Simulation summary

rigid-ion Morse (force field) predicts that SrSc2ZrO6 (P4/mmm) has a lowest Γ-point phonon frequency excluding acoustic modes (imaginary reported as negative) of -219.4 1/cm.
GGA-PBE predicts that In3GaSb4 (R3m) has a mean atomic volume of 34.9 Å³ per atom.
PBEsol+SOC predicts that TiMoSe2 (P-3m1) has a calculated bandgap energy of 0.00 eV.
PBE+U predicts that a 2D slab of vanadium(IV) sulfide (+2% biaxial strain in its plane) has a maximum local spin moment of 1.126 μ_B.
GGA-PBE gives Ti2InCN2 (Cm) (+2% uniaxial strain along [100], other dimensions held) a mean NN distance of 2.152 Å, a shortest C nearest-neighbour distance of 2.064 Å and a first-shell C bond distance (max.) of 2.312 Å.
LDA predicts that Ta2VTiSi4 (Pmm2) has a density of states within about 0.2 eV of the Fermi energy of 0.462 states/eV per atom.
MACE-MPA-0 (machine-learned potential) predicts that ScCrB4 (Pmmm) has a G_Hill of 208.6 GPa and a polycrystalline Young's modulus (Hill) of 487.5 GPa.
GGA-PBEsol gives YGaInN3 (Cm) a conduction-band effective mass of 0.33 m_0.
vdW-DF-cx gives WC-type molybdenum monophosphide (-2% biaxial strain in the (10-10) plane) a density of states within about 0.2 eV of the Fermi energy of 0.393 states/eV per atom, a mean Fermi speed of 6.193 10⁵ m/s, an E(ε) − E(0) of 17.82 meV/atom and a mean in-plane stress σ∥ (positive = tensile) of -9.954 GPa.
r²SCAN predicts that caesium silver bismuth chloride double perovskite (-1.2% biaxial strain in the (111) plane) has a mh* (harmonic average over directions) of 0.428 m_0, an E(ε) − E(0) of 1.278 meV/atom and a mean in-plane stress σ∥ (positive = tensile) of -0.468 GPa.
r²SCAN gives SnPbZrNbO6 (Imm2) (+1.5% uniaxial strain along [100]) a density of states within about 0.2 eV of the Fermi energy of 0.251 states/eV per atom, an E(ε) − E(0) of 0.926 meV/atom and a longitudinal stress in uniaxial tension (+) or compression (−) of 1.562 GPa.
PET-OMat-S (machine-learned potential) predicts that TaNb3As2P2 (Cm) has a lowest Γ-point phonon frequency excluding acoustic modes (imaginary reported as negative) of 124.4 1/cm.
PBE+D3 predicts that Al5C3N (P63/mmc) (+2% uniaxial strain along [0001]) has a calculated direct band gap of 2.117 eV.
r²SCAN predicts that Mg3GeO4 (Cm) has a calculated direct band gap of 2.960 eV.
SevenNet-0 (machine-learned potential) predicts that Ag2NiSn (Pm) has an E_form of 0.02 eV per atom.
PET-OMat-S (machine-learned potential) gives PbHgSSe (R3m) a stiffness matrix element C11 of 43.63 GPa, a stiffness matrix element C12 of 28.03 GPa, a stiffness matrix element C13 of 21.48 GPa, a stiffness matrix element C33 of 34.71 GPa and a stiffness matrix element C44 of -5.58 GPa.
rev-vdW-DF2 predicts that WNbSe2Te2 (P-6m2) has an E_form of -0.47 eV per atom.
Measurements on H2NiO2 (P-3m1) find a highest zone-centre phonon of 3636 cm⁻¹ (beta, brucite type, powder, 300 K, FTIR transmission). LDA+U predicts that H2NiO2 (P-3m1) (remark: without LO-TO splitting) has a highest phonon wavenumber at q = 0 (without LO–TO splitting) of 3516 1/cm.
LDA predicts that PbBi (C2/m) (+0.8% biaxial strain in the (001) plane) has a density of states within about 0.2 eV of the Fermi energy of 0.545 states/eV per atom.
GGA-PBEsol gives BaSrPt2As2 (P-3m1) (-1% uniaxial strain along [11-20]) a density of states within about 0.2 eV of the Fermi energy of 0.643 states/eV per atom, an E(ε) − E(0) of 0.842 meV/atom and a longitudinal stress in uniaxial tension (+) or compression (−) of -1.061 GPa.
r²SCAN gives ordered In0.75Ga0.25Se (I-42m) (+0.75% uniaxial strain along [001]) an E(ε) − E(0) of 0.301 meV/atom and a longitudinal stress in uniaxial tension (+) or compression (−) of 0.508 GPa.
GGA-PBEsol gives yttrium nickel borocarbide (I4/mmm) a mean atomic volume of 10.6 Å³ per atom.
GGA-PBEsol gives VPtNi2Si4 (Pm) a net magnetization of 0.07 μB per atom.
rev-vdW-DF2 gives CdSiAsCl (P3m1) (at 4 GPa) a relative volume variation of -8.536 %.
GGA-PBEsol predicts that ordered Mg0.5Zn0.5Se (R3m) has a mass per unit volume of 4.237 g/cm³, a mean NN distance of 2.474 Å, a lattice parameter along the a axis of 4.086 Å, a c lattice constant of 20.14 Å and a mean distance between the selenium site and the 4 closest atoms of 2.508 Å.
LDA gives In2Ga3Sb5 (R3m) a density of states within about 0.2 eV of the Fermi energy of 0.033 states/eV per atom.
LAK predicts that Hf2SnSiO8 (I-4m2) has a calculated bandgap energy of 4.37 eV.
GGA-PBE gives BiRuFe2O6 (R3) a mean atomic volume of 11.9 Å³ per atom.
r²SCAN gives Mg4As2BrCl (P2/m) (remark: doubtful) a mh* (harmonic average over directions) of 0.316 m_0.
r²SCAN predicts that Mg2FeV2O8 (Cmce) has a maximum local spin moment of 3.620 μ_B.
PBEsol+U predicts that zinc aluminate spinel (Fd-3m) has a mh* (harmonic average over directions) of 1.444 m_0.
r2SCAN+rVV10 gives TiReS2Se2 (P3m1) (on the lattice of SnReS2Se2) a net magnetization of 0.09 μB per atom.